Q: What does DFT (PBE) give for SrPbSn$_2$O$_6$ (space group Amm2)?
A: The formation energy from the elements is -1.77 eV/atom.

Q: What does DFT (PBE) give for Ti$_2$PdAu (space group Pmm2)?
A: The computed E$_g$ is 0.00 eV.

Q: What does DFT-LDA give for CsSbF$_6$ (cesium hexafluoroantimonate) (space group R$\bar{3}$) (remark: without LO-TO splitting)?
A: The highest optical phonon frequency at Γ is 646 1/cm.

Q: What does DFT (PBEsol) give for GeSi$_3$O$_8$ (space group Immm) (biaxially strained by +3% in the (010) plane)?
A: The maximum first-shell bond length around silicon is 1.938 angstrom and the out-of-plane strain ε$_⊥$ for the (010) orientation is -0.958 %.

Q: What does DFT (PBEsol) give for MgZnO$_2$ (space group P3m1)?
A: The minimum optical phonon frequency ω$_{min}$ at the Γ point (imaginary modes negative) is 131.1 1/cm, the average ε$_∞$ is 3.806 and the polarization-averaged long-wavelength refractive index is 1.951.

Task: estimate the DFT (PBEsol) result for Hf$_3$ZrO$_8$ (space group Cmmm) (under an applied pressure of 15 GPa).
Answer: average volume per atom 10.1 Å³/atom

Q: What does rev-vdW-DF2 give for hexagonal boron nitride?
A: The average volume per atom is 8.9 Å³/atom.
Experimentally, BN (P63/mmc) has a volume of 9.04 Å³/atom (diffraction).

Q: What does r2SCAN meta-GGA give for cubic BaSi2 (space group P4132)?
A: The average volume per atom is 25.5 Å³/atom.
In experiments on BaSi2 (P-3m1), the volume is 25.20 Å³/atom (diffraction).

Q: What does MACE-MPA-0 (machine-learned potential) give for Al$_4$P$_3$As (space group Cm) (uniaxial ε_[010] = -3.6%, ε$_⊥$ = 0)?
A: The energy relative to the unstrained structure is 14.50 meV atom⁻¹ and the σ (uniaxial, tension positive) is -6.179 GPa.

Task: estimate the MACE-MPA-0 (machine-learned potential) result for Lu$_2$GaAlO$_6$ (space group Cm).
Answer: G$_{VRH}$ 64.25 GPa and Hill-averaged Young's modulus 167.1 GPa

Task: estimate the DFT (PBEsol) result for Ca$_2$MnFeSi$_2$ (space group P$\bar{4}$m2).
Answer: computed E$_g$ 0.00 eV

Task: estimate the r2SCAN+rVV10 result for TaMo₂ReS₈ (space group P2/m) (remark: doubtful: it includes the strain energy of another functional's geometry).
Answer: formation energy from the elements -0.77 eV/atom

Q: What does BLYP give for Pt$_3$Zn$_3$Sn$_2$ (space group Pm) (+1.2% shear, axes [010] and [100]) (remark: doubtful: it relaxed to a cell whose proportions differ from the given one's by over 8%)?
A: The density of states N(E) averaged over approximately E$_F$ ± 0.2 eV is 0.331 states/eV per atom, the energy relative to the unstrained structure is 0.391 meV atom⁻¹ and the shear component of the stress tensor is 0.530 GPa.

Task: estimate the DFT (PBEsol) result for PtNi5Si3 (space group Amm2).
Answer: average volume per atom 11.6 Å³/atom

Q: What does SevenNet-0 (machine-learned potential) give for Pb$_2$ZrRuO$_6$ (space group Pmm2)?
A: The minimum optical phonon frequency ω$_{min}$ at the Γ point (imaginary modes negative) is -49.92 1/cm.

Task: estimate the r2SCAN meta-GGA result for ScLaBiFeO$_6$ (space group R3) (+0.75% strain applied along the [0001] axis) (remark: not the ground state).
Answer: largest local spin magnetic moment μ$_{spin}$ 3.853 μB, energy relative to the unstrained structure 0.261 meV atom⁻¹ and σ (uniaxial, tension positive) 0.893 GPa

Task: estimate the HSE06@PBE result for GeSn$_5$N$_8$ (space group Pm).
Answer: computed E$_g$^dir 1.426 eV

Q: What does SevenNet-0 (machine-learned potential) give for Mg$_2$Cu$_3$O$_5$ (space group R3m)?
A: The formation energy from the elements is -1.32 eV/atom.

Task: estimate the SevenNet-0 (machine-learned potential) result for AgCuO (space group Cmcm) (remark: doubtful: it relaxed to a cell whose proportions differ from the given one's by over 8%).
Answer: formation energy from the elements -0.24 eV/atom

Task: estimate the PBE0@PBE result for AlB$_3$N$_3$P (space group Pmm2).
Answer: computed E$_g$^dir 3.246 eV

Task: estimate the r2SCAN+SOC result for NbWMo2S8 (space group Imm2) (+1% biaxial strain in the (010) plane, other dimensions held).
Answer: computed E$_g$ 0.00 eV

Task: estimate the PBEsol+D3 result for NaBeSb (space group P63/mmc) (-2.4% biaxial strain in the (0001) plane).
Answer: energy relative to the unstrained structure 13.61 meV atom⁻¹ and ⟨σ$_∥$⟩ (tension positive) -4.304 GPa

Task: estimate the r2SCAN0 result for Sr2TiPbO6 (space group Fm-3m) (on the lattice of Ba2TiPbO6).
Answer: computed E$_g$^dir 3.657 eV

Q: What does DFT (PBEsol) give for BaSrZr$_2$O$_6$ (space group Pmm2) (remark: doubtful: it includes the strain energy of another functional's geometry)?
A: The formation energy from the elements is -3.39 eV/atom.